First-principles data

Formula & Space group & System & Method & Result & measured \\
\hline
KZn2(BO3)Cl2 & R32 & - & r2SCAN & density 2.67 g/cm³; decomposition energy (negative if stable) -10 meV/atom; E_coh 4.39 eV per atom & - \\
normal spinel Al2MgO4 & - & - & r2SCAN & optical dielectric constant 2.90; lowest optical phonon frequency 266 cm⁻¹; wavenumber of the highest vibrational mode at the Brillouin zone center with TO–LO splitting 857 cm⁻¹; dielectric factor 1/ε∞ − 1/ε0 in the Fröhlich coupling 0.218 & electronic permittivity = 2.96 (square of refractive index) \\
fluorite CaF2 & - & - & r2SCAN & cell volume per atom 13.4 Å³/atom & volume = 13.59 Å³/atom (diffraction) \\
triclinic Bi3O7V & P-1 & - & r2SCAN+rVV10 & cell volume per atom 15.2 Å³/atom & - \\
rhombohedral Fe3Ga2 & R-3m & - & r2SCAN & theoretical energy gap 0.00 eV & - \\
tetragonal AgGaHg2S4 & I-42m & - & HSE06 & theoretical energy gap 1.19 eV & - \\
rhombohedral GaInO4Zn & R3m & - & r2SCAN & phononic thermal conductivity κph parallel to the crystallographic a axis at 300 K from the BTE at the r2SCAN level 25.31 W m⁻¹ K⁻¹; b-axis κl at T = 300 K obtained by solving the BTE with the r²SCAN functional 25.31 W m⁻¹ K⁻¹; κL along c at 300 K (r2SCAN-BTE) 16.74 W m⁻¹ K⁻¹; phonon mean free path at 50% cumulative lattice thermal conductivity at 300 K (BTE, r2SCAN) 135.3 nm; isotopically pure average lattice thermal conductivity at 300 K (r2SCAN, BTE) 22.94 W m⁻¹ K⁻¹; four-phonon (4ph) share of scattering among the phonons responsible for heat transport at 300 K from the Peierls–Boltzmann equation in r2SCAN 5.6 % & - \\
rock-salt YBi & Fm-3m & - & r2SCAN & K0 58 GPa & - \\
trigonal Al3Pt2 & P-3m1 & - & r2SCAN & rms electron velocity at the Fermi level 10.59 10⁵ m/s; plasma frequency for light polarized along a 6.06 eV; ωp,b 6.06 eV; plasma frequency along the c axis 4.29 eV & - \\
LaCu2Sb2 & P4/nmm & - & r2SCAN & K0 81 GPa & - \\
Fe5Co24 & I-43m & (110) surface & r2SCAN & surface formation energy 2.42 J/m^2 & - \\
hexagonal GaO3Sc & P63/mmc & - & HSE06 & theoretical energy gap 4.71 eV & - \\